Q: What does SevenNet-0 (machine-learned potential) give for tetragonal MoWO$_{6}$ in P4mm, no. 99?
A: The cell volume per atom is 15 Å^3/atom.

Q: What does GGA-PBE give for FeCoNi in I4mm?
A: The magnetic moment is 1.6 μB per atom.
In the lab, Fe0.333Co0.333Ni0.333 (alloy, Fm-3m) shows a saturation moment per atom of 1.702 μB (5 K, SQUID magnetometry).

Q: What does DFT-LDA give for tetragonal InBiO$_{2}$Se in I4mm, no. 107?
A: The E$_{f}$ is -1.2 eV per atom.

Q: What does GGA-PBEsol give for wurtzite ZnTe in P6$_{3}$mc, no. 186 (P = 6 GPa)?
A: The volume change is -8.958 %.

Q: What does GGA-PBEsol give for a two-dimensional structure of NiCl$_{2}$?
A: The IP is 6.3 eV.

Task: estimate the GGA-PBEsol result for trigonal In$_{3}$PAsSb in P3m1, no. 156.
Answer: lowest zone-center optical phonon frequency (negative if imaginary) 29.29 cm⁻¹

Task: estimate the PBE+D3(BJ) result for rhombohedral Bi$_{2}$Te$_{2}$Se in R$\bar{3}$m, no. 166 (ε$_{biax}$ = -1% in the (0001) plane).
Answer: unit-cell parameter a 4.255 Å, c lattice constant 30.08 Å, density 7.944 g/cc, mean nearest-neighbor separation 3.050 Å, shortest Te–X distance (X in the first shell) 3.043 Å and first-shell Te bond distance (max.) 3.043 Å
Experimentally, unstrained Bi2Te2Se (kawazulite, R-3m) has a density of 7.5 g/cm³. Experimentally, unstrained Bi2Te2Se (tetradymite type, R-3m) has a = 4.298 Å.

Q: What does PW91 give for hexagonal VMoCo$_{2}$As$_{4}$ in P$\bar{6}$m2, no. 187 (at the lattice parameters of Co$_{2}$MoVP$_{4}$)?
A: The DOS near E$_{F}$ (about ±0.2 eV) is 0.446 states/eV per atom.

Task: estimate the r²SCAN+D3(BJ) result for monoclinic Mo$_{4}$Se$_{5}$Te$_{3}$ in Pm, no. 6.
Answer: computed energy gap 0.9 eV

Q: What does GGA-PBEsol give for SnSi2Ge3 in C2221?
A: The hole effective mass (harmonic mean over directions) is 0.091 mₑ and the energy per atom referenced to the C222 atomic arrangement is -11.17 meV/atom.

Task: estimate the HSE06@PBE result for 1:2 ordered perovskite Nb$_{2}$MgBa$_{3}$O$_{9}$ (P = 7.5 GPa).
Answer: computed lowest direct bandgap 4.936 eV

Q: What does rev-vdW-DF2 give for Sn2Mo2SSe7 in P3m1 (+1.6% biaxial strain in the (11-20) plane)?
A: The relative change in the (11$\bar{2}$0) interplanar spacing is -0.671 %.

Task: estimate the PET-OMAD-S (machine-learned potential) result for tetragonal NbTe$_{4}$ in P4/mcc, no. 124.
Answer: cell volume per atom 29 Å^3/atom
When it is measured, the volume is 27.67 Å³/atom (diffraction).

Task: estimate the AM05 result for rhombohedral CoPd in R$\bar{3}$m, no. 166 (ε$_{biax}$ = -2.25% in the (0001) plane) (remark: not the ground state).
Answer: DOS near E$_{F}$ (about ±0.4 eV) 1.454 states/eV per atom and max. atomic spin moment m$_{s}$ 1.899 μB
Measurements on unstrained CoPd (alloy, Fm-3m) find an ordered moment of 2 μB (for Co, neutron diffuse scattering).

Task: estimate the GGA-PBEsol result for Mg2TiZrO6 in P4/mcc.
Answer: E$_{f}$ -2.8 eV per atom

Task: estimate the GGA-PBE result for tetragonal MnHf$_{10}$Sb$_{5}$ in I422, no. 97.
Answer: cell volume per atom 21 Å^3/atom